Calculated properties

Formula & Space group & System & Functional & Remark & Result & lab value \\
\hline
RuSi2 & Fm-3m & on the lattice of CoSi2 & GGA-PBE & without LO-TO splitting & highest zone-center phonon 386 cm-1 & - \\
Pb₃ZrTi₂O₉ & Pm & +1.6% [001] uniaxial strain, lateral dimensions fixed & GGA-PBEsol & - & mean distance to the nearest neighbour 2.022 Å; shortest distance from Ti to its first shell of neighbours 1.747 Å; longest distance from Ti to its first shell of neighbours 2.262 Å & - \\
Mg₂PtPd & Fm3̄m & - & r²SCAN & - & volume 15.5 Å³/atom & - \\
Ga₃As₂Sb & Imm2 & -1.5% (001) biaxial strain & GGA-PBE & - & calculated smallest direct gap 0.203 eV & - \\
AuAlF₄ & Cmmm & - & r²SCAN+D3(BJ) & - & lattice constant a 7.491 Å; lattice constant c 2.803 Å; density 6.005 g/cm³; mean distance to the nearest neighbour 1.899 Å & - \\
ordered Zr₀.₅Ti₀.₅Si₂ & F222 & - & GGA-PBE & - & longest distance from Ti to its first shell of neighbours 3.303 Å & - \\
Cs₃RbCr₂O₅ & Cm & - & PBE+U & - & magnetic moment 0.55 μB/atom & - \\
rock-salt PbSe & Fm-3m & - & GGA-PBEsol & - & bulk modulus 54 GPa & bulk modulus 54 GPa (cubic, from single-crystal elastic constants) \\
Hf₂Ta₃NbC₆ & Pm & - & r²SCAN+SOC & doubtful: it includes the strain energy of another functional's geometry & formation energy -0.89 eV/atom & - \\
TaSi₂CGe₂ & P3m1 & - & GGA-PBEsol & - & density of states within about 0.2 eV of the Fermi level 0.339 states/eV per atom & - \\
CdZnTe2 & P3m1 & - & SevenNet-l3i5 (machine-learned potential) & - & volume 33.0 Å³/atom & - \\
SnAl₂HfO₆ & P4/mmm & under an applied pressure of 6 GPa & PET-OMAD-S (machine-learned potential) & - & volume 9.7 Å³/atom & - \\
La₂PbSnO₆ & R3̄ & - & GGA-PBEsol & - & electron effective mass 1.05 m_e & - \\
AgCu4As3S4 & Pm & +1.5% biaxial strain in the (001) plane & GGA-PBE & - & lattice constant a 5.555 Å; lattice constant b 3.941 Å; lattice constant c 11.28 Å; density 4.823 g/cm³; mean distance to the nearest neighbour 2.293 Å; shortest distance from Ag to its first shell of neighbours 2.449 Å & - \\
Zn4InGaO7 & P63/mmc & -2.4% biaxial strain in the (0001) plane & MACE-MPA-0 (machine-learned potential) & - & energy relative to the unstrained cell 11.28 meV/atom; mean in-plane stress, positive in tension -6.381 GPa & - \\
α-cobalt & P6₃/mmc & - & r²SCAN & - & volume 10.6 Å³/atom & volume 11.08 Å³/atom (diffraction) \\